{"compound": "monoclinic In2AlPAs2", "space_group": "Pm", "system": "uniaxially strained by +1% along [001]", "method": "Hartree-Fock", "theoretical VBM–CBM gap [eV]": 6.84}
{"compound": "tetragonal Ta3Co2", "space_group": "I4/mmm", "method": "PBEsol", "theoretical VBM–CBM gap [eV]": 0.00}
{"compound": "cubic Fe13Ge3", "space_group": "Pm-3m", "method": "MACE-MPA-0 (machine-learned potential)", "mean atomic volume [A^3/atom]": 12.0}
{"compound": "tetragonal YInOSe2", "space_group": "P4/nmm", "method": "RS-DDH", "theoretical VBM–CBM gap [eV]": 1.48}
{"compound": "delafossite LaCuO2", "system": "+0.8% isotropic strain within the (10-10) plane", "method": "r2SCAN+D4", "remark": "doubtful", "hole effective mass m_h* harmonically averaged over directions [m₀]": 2.061}
{"compound": "trigonal Ru2AgCu5", "space_group": "P3m1", "system": "uniaxially strained by -1.5% along [0001]", "method": "r²SCAN", "strain averaged over the two transverse directions [%]": 0.375}
{"compound": "MnCu4Al5", "space_group": "P4/mmm", "system": "-2.25% biaxial strain in the (100) plane, other dimensions held", "method": "GAM", "magnetization M [μB/atom]": 0.21}
{"compound": "monoclinic Ni3Pt5Si4", "space_group": "C2", "method": "PET-OMat-S (machine-learned potential)", "mean atomic volume [A^3/atom]": 14.6}
{"compound": "YbIrIn5", "space_group": "P4/mmm", "method": "r2SCAN-L", "mean atomic volume [A^3/atom]": 23.3, "observed": "volume = 22.57 Å³/atom (diffraction)"}
{"compound": "orthorhombic CO2", "space_group": "Pbcn", "method": "evGW@r2SCAN", "theoretical direct gap E_g,dir [eV]": 11.62}
{"compound": "triclinic Li2InScSSe3", "space_group": "P1", "method": "HSE06", "ΔH_f [eV/atom]": -1.33}
{"compound": "trigonal Mo2SnS2Se4", "space_group": "P3m1", "method": "HSE06", "remark": "doubtful: it includes the strain energy of another functional's geometry", "ΔH_f [eV/atom]": -0.45}
{"compound": "CuCoO2 delafossite", "method": "vdW-DF-cx", "mean atomic volume [A^3/atom]": 9.8, "observed": "volume = 10.05 Å³/atom (diffraction)"}
{"compound": "VCo6Ge", "space_group": "P4/mmm", "system": "-1.5% biaxial strain in the (001) plane, other dimensions held", "method": "PBEsol", "mean nearest-neighbour distance [Å]": 2.433, "shortest Co nearest-neighbour distance [Å]": 2.427, "distance from cobalt to the furthest atom in its first coordination sphere [Å]": 2.474}
{"compound": "hexagonal YPdGa", "space_group": "P-62m", "method": "PBEsol", "ΔH_f [eV/atom]": -0.91}
{"compound": "hexagonal Be2Hf", "space_group": "P6/mmm", "system": "uniaxially strained by +1.5% along [11-20]", "method": "r²SCAN", "strain averaged over the two transverse directions [%]": -0.259}